HSE06 predicts that NaCa2AlS4 in I-42m (remark: doubtful: it relaxed to a cell whose proportions differ from the given one's by over 8%) has a ΔEf of -1.70 eV atom⁻¹. HSE06 gives rubidium lithium fluoride (RbLi2F3) in Immm a theoretical bandgap energy of 9.29 eV. rVV10 gives hafnium zirconium tin selenide (Hf2ZrSnSe8) in P3m1 (remark: without LO-TO splitting) a highest optical phonon frequency at Γ of 245 cm-1. HSE06 predicts that magnesium zinc nitride (Mg6Zn2N) in P4/mmm has a V/N of 17.6 Å³ per atom. In experiments on Mg3BN3 (P63/mmc) at ambient pressure, the volume is 12.46 Å³/atom (diffraction). r2SCAN+D3(BJ) predicts that magnesium boron nitride in P6_3/m (at 3 GPa) has a V/N of 9.7 Å³ per atom. PET-MAD-S 1.6 (machine-learned potential) gives Ta2Al3In in Fmmm a VRH shear modulus G of 41.61 GPa, a Hill-averaged Young's modulus of 107.9 GPa, a Poisson's ratio from the Hill-averaged bulk and shear moduli of 0.297, a longitudinal sound velocity vl (polycrystalline) of 4.497 km/s, a polycrystalline shear wave velocity of 2.417 km/s and a ΘD (elastic) of 288.2 K. rigid-ion Morse (force field) predicts that Li2BaTiO4 in I-42m has a B0 of 73 GPa. MACE-MPA-0 (machine-learned potential) gives ScPt7 in Fm-3m a longitudinal sound velocity vl (polycrystalline) of 4.037 km/s, a polycrystalline shear wave velocity of 1.853 km/s and a ΘD (elastic) of 247.0 K. r²SCAN predicts that ScGe2TaO8 in I-4 has a V/N of 10.0 Å³ per atom. PBEsol predicts that ordered SrScIn0.75Ga0.25 in I4mm (+2% uniaxial strain along [110], other dimensions held) has a DOS near EF (about ±0.4 eV) of 0.779 states/eV per atom, a strain energy per atom of 2.115 meV atom⁻¹ and an axial stress under uniaxial loading (tensile positive) of 1.244 GPa. HISS predicts that NiCo2GeSi2 in P4mm has a net spin moment of 0.31 μB per atom. PET-MAD-S 1.6 (machine-learned potential) predicts that GeSi7C2 in R3m (-2% biaxial strain in the (0001) plane) has a strain energy per atom of 8.388 meV atom⁻¹ and a mean in-plane stress (negative in compression) of -4.155 GPa. r²SCAN predicts that MoAl in P4/nmm has an electron-phonon resistivity at 300 K of 14.6 micro-ohm cm. r2SCAN+D3(BJ) predicts that In2Ga4Te3SSe2 in Cm has a density ρ of 5.123 g/cm³, a ⟨dNN⟩ of 2.528 angstrom, a unit-cell edge length a of 17.54 angstrom, a lattice constant b of 3.977 angstrom, a length of lattice vector c of 10.53 angstrom and an interaxial angle β in the conventional cell of 107.3 °. r2SCAN+D3(BJ) gives thionyl chloride in P2_1/m (at 4 GPa) (remark: without LO-TO splitting) a highest optical phonon frequency at Γ of 1250 cm-1. MS-B86bl gives gold indium antimonide (Au2In2Sb) in P-3m1 (-1.5% uniaxial strain along [11-20]) a DOS near EF (about ±0.2 eV) of 0.381 states/eV per atom.